Simulation summary

We ran GW (G0W0 from r2SCAN) on Li₂ZnSi₄ [No. 82] (start: r²SCAN) and found that its calculated bandgap energy is 0.6 eV.
When cation-ordered wurtzite Zn₃WN₄ is calculated with r²SCAN, the calculated bandgap energy is 3.0 eV. Experimentally, it has a band gap of 4.0 eV (powder, diffuse reflectance).
We ran r2SCAN+U on KFeO₂ [No. 82] and found that its calculated bandgap energy is 3.0 eV.
We ran DD-r2SCANH with spin-orbit coupling on Sr₂PdO₃ [No. 71] and found that its calculated bandgap energy is 2.5 eV.
When Si2Te3 [P-31m] is calculated with HSE06, the calculated bandgap energy is 2.1 eV. As measured, Si2Te3 (hexagonal, P-31c) has a band gap of 1.89 eV.
When Re2Te3S [P-1] is calculated with HSE06, the calculated bandgap energy is 0.9 eV.
When Ce₃Si [No. 221] is calculated with PBE, the calculated bandgap energy is 0.0 eV.
We ran HSE06 on LaInBr₄ [No. 141] and found that its calculated bandgap energy is 3.2 eV.